Simulation summary

## Ta2VCo2Si3 (space group Cmc21)
DFT (PBE) results
computed energy band gap: 0.00 eV

## orthorhombic Ba1 Bi1 Na1 (space group Pnma)
DFT (PBE) results
V/N: 37.6 A^3/atom
observed: Ba1 Bi1 Na1 (P-62m): volume 36.16 Å³/atom (diffraction)

## monoclinic F1 Mg1 Nb1 O3 (space group Pc)
r2SCAN meta-GGA results
crystal density: 4.47 g/cm^3
energy above the convex hull of competing phases: 70 meV atom⁻¹
cohesion energy: 6.06 eV/atom

## monoclinic Cl4 K1 Lu1 (space group P2/c)
r2SCAN+rVV10 results
V/N: 29.7 A^3/atom

## CoV2S4 (space group C2/m), no spin
r2SCAN meta-GGA results
crystal density: 4.78 g/cm^3
cohesion energy: 4.63 eV/atom
DOS(E$_{F}$): 0.554 per eV per atom

## Ag2NiO2 (space group P-3m1)
r2SCAN meta-GGA results
V/N: 12.5 A^3/atom
observed: Ag2NiO2 (R-3m): volume 11.82 Å³/atom (diffraction)

## monoclinic As1 Cs1 (space group P2$_{1}$/c)
r2SCAN+rVV10 results
bulk modulus B$_{0}$: 18 GPa

## Ta8V2O7 (space group I4/mmm)
DFT (PBE) results
E$_{f}$: -1.64 eV/atom

## hexagonal manganese tungstate (space group P6$_{3}$mc)
DFT (PBE) results
V/N: 27.7 A^3/atom
observed: MnWO4 (P2/c): volume 11.53 Å³/atom (diffraction)

## tetragonal Si1 Ta1 V1(001) surface (space group I4/mmm)
r2SCAN meta-GGA results
specific surface energy: 2.46 J m⁻²

## monoclinic Co2 Cu1 Fe1 S4 (space group C2)
r2SCANh results
computed minimum vertical gap between the valence and conduction bands: 1.46 eV
crystal density: 4.11 g/cm^3

## tetragonal Mn1 O4 Pt1 (space group I4$_{1}$md)
DFT (PBEsol) results
V/N: 9.9 A^3/atom

## Ta2VFe3 (space group P63/mmc)
r2SCAN meta-GGA results
maximum local magnetic moment: 2.33 μ_B
μ_0M_s: 0.00 T
magnitude of the spin polarization at the Fermi level: 0.0 %
FM stabilisation energy against the most favourable competing order: -41 meV per magnetic atom

## Cs2Zn3N2S (space group Cc)
r2SCAN meta-GGA results
V/N: 25.0 A^3/atom

## hexagonal Au1 K1 Te1 (space group P6$_{3}$/mmc)
r2SCAN meta-GGA results
Bader charge on Au: -0.44 e

## ZrNiAl-type YPdAl
DFT (PBEsol) results
E$_{f}$: -0.89 eV/atom